Calculated properties

According to DFT (r2SCAN), PbAg2S2 [P-3m1, #164] has a hole eff. mass (directional harmonic avg.) of 0.956 m_0.
At the DFT (r2SCAN) level, TiSi3C4 [P-4m2, #115] (+2% (001) biaxial strain) (remark: doubtful) shows a hole eff. mass (directional harmonic avg.) of 0.667 m_0.
At the DFT (LDA) level, YSc2InN4 [Cmmm, #65] shows a hole eff. mass (directional harmonic avg.) of 0.413 m_0.
According to PBEsol+D3, In2AlN3 [I-4m2, #119] has a hole eff. mass (directional harmonic avg.) of 0.213 m_0.
According to WC, InCl [Fm-3m] has a hole eff. mass (directional harmonic avg.) of 0.271 m_0.
According to DFT (r2SCAN), Au2S [Pn-3m, #224] (at p = 2 GPa) has a hole eff. mass (directional harmonic avg.) of 0.453 m_0.
At the DFT (PBEsol) level, MgZnSe2 [P3m1] (-1% biaxial strain in the (0001) plane) shows a hole eff. mass (directional harmonic avg.) of 0.340 m_0, a strain energy per atom of 1.607 meV/atom and a mean in-plane stress (negative in compression) of -1.006 GPa.
According to DFT (PBE), NaI [Fm-3m] (at 0.5 GPa) has a hole eff. mass (directional harmonic avg.) of 0.785 m_0.
According to DFT (r2SCAN), LiAsCl6 [R-3, #148] (remark: doubtful) has a hole eff. mass (directional harmonic avg.) of 2.957 m_0.
At the r²SCAN+D3(BJ) level, cubic K3Bi [Fm-3m, #225] (same cell size and shape as K3Sb) shows a hole eff. mass (directional harmonic avg.) of 0.431 m_0.
As measured, CdTe (F-43m) at ambient pressure has a hole mass of 0.72 mₑ (of the heavy hole). At the DFT (r2SCAN) level, sphalerite-type CdTe (at p = 1.5 GPa) shows a hole eff. mass (directional harmonic avg.) of 0.211 m_0.
According to RPBE, BN [F-43m] has a hole eff. mass (directional harmonic avg.) of 0.522 m_0.
According to PBEsol+SOC, YAlN2 [P3m1] (+1.5% biaxial strain in the (0001) plane) (remark: doubtful) has a hole eff. mass (directional harmonic avg.) of 2.610 m_0.
According to DFT (PBEsol), Cs2SnBr4Cl2 [I4/mmm] (remark: doubtful) has a hole eff. mass (directional harmonic avg.) of 1.041 m_0.
When CdSe (P63mc) is measured, the hole mass is 0.6 m_e. At the DFT (LDA) level, zinc-blende CdSe shows a hole eff. mass (directional harmonic avg.) of 0.133 m_0.
According to DFT (PBE), elpasolite Cs2NaYBr6 [Fm-3m, #225] (remark: doubtful) has a hole eff. mass (directional harmonic avg.) of 1.398 m_0.
According to BLYP+D3, fluorite CdF2 [Fm-3m] has a hole eff. mass (directional harmonic avg.) of 2.801 m_0.
According to DFT (LDA), K4BrF3 [Pm-3m] has a hole eff. mass (directional harmonic avg.) of 1.153 m_0, a G_VRH of 14.94 GPa, an E_VRH of 38.32 GPa, a max. Γ phonon freq. (computed cell) of 288.4 cm⁻¹, a Poisson's ratio νH in the Hill approximation of 0.282 and a longitudinal sound velocity vl (polycrystalline) of 4.269 km s⁻¹.
At the DFT (PBE) level, sulvanite-type Cu3VSe4 shows a hole eff. mass (directional harmonic avg.) of 0.629 m_0.
At the PBEsol+D3(BJ) level, zinc-blende BSb shows a hole eff. mass (directional harmonic avg.) of 0.204 m_0.
At the DFT (r2SCAN) level, HfSiC2 [R3m, #160] (+1% [0001] uniaxial strain) (remark: doubtful) shows a hole eff. mass (directional harmonic avg.) of 1.112 m_0.
According to WC, cubic AlAs (at p = 2 GPa) has a hole eff. mass (directional harmonic avg.) of 0.240 m_0.
At the DFT (PBE) level, InAlP2 [P3m1] (on the lattice of GaAlP2) shows a hole eff. mass (directional harmonic avg.) of 0.346 m_0.
As measured, unstrained ZnO (wurtzite, P63mc) has a hole mass of 0.59 m_e. According to DFT (LDA), zinc-blende ZnO (+2.4% [110] uniaxial strain) has a hole eff. mass (directional harmonic avg.) of 0.325 m_0, a strain energy per atom of 2.265 meV/atom and a uniaxial stress σ (positive in tension) of 2.632 GPa.
According to WC, CaF2 [Fm-3m, #225] has a hole eff. mass (directional harmonic avg.) of 1.918 m_0.
At the GLLB-SC level, Li3Sb [Fm-3m, #225] shows a hole eff. mass (directional harmonic avg.) of 0.315 m_0.
At the DFT (PBEsol) level, ScInGaN3 [P3m1] shows a hole eff. mass (directional harmonic avg.) of 0.647 m_0, a G_VRH of 106.3 GPa, an E_VRH of 271.7 GPa, a C11 of 377.5 GPa and a C12 of 139.2 GPa.
In the lab, GaP (F-43m) at ambient pressure shows a hole mass of 0.67 m_e (300 K). At the DFT (PBE) level, zinc-blende GaP [F-43m] (at 0.5 GPa) shows a hole eff. mass (directional harmonic avg.) of 0.216 m_0.
At the revPBE+D3 level, hexagonal LiO [P6_3/mmc, #194] shows a hole eff. mass (directional harmonic avg.) of 3.169 m_0.
In experiments on MgO (Fm-3m) at ambient pressure, the shear modulus is 131 GPa and the C11 is 289 GPa (single crystal, 293 K). In experiments on MgO (NaCl type, Fm-3m) at ambient pressure, the Young's modulus is 310 GPa (polycrystal). In experiments on MgO (rock salt, Fm-3m) at ambient pressure, the C12 is 96.4 GPa (single crystal, 300 K, rectangular parallelepiped resonance). According to DFT (PBE), periclase (MgO) (at p = 1.5 GPa) has a hole eff. mass (directional harmonic avg.) of 0.853 m_0, a G_VRH of 124.1 GPa, an E_VRH of 295.5 GPa, a C11 of 289.9 GPa and a C12 of 93.61 GPa.
At the DFT (PBEsol) level, wurtzite SiGe (+1.2% (0001) biaxial strain) (remark: doubtful: the gap is so narrow that the bands may be inverted) shows a hole eff. mass (directional harmonic avg.) of 0.159 m_0.
According to DFT (PBE), HfSiO4 [I4_1/amd, #141] has a hole eff. mass (directional harmonic avg.) of 2.216 m_0.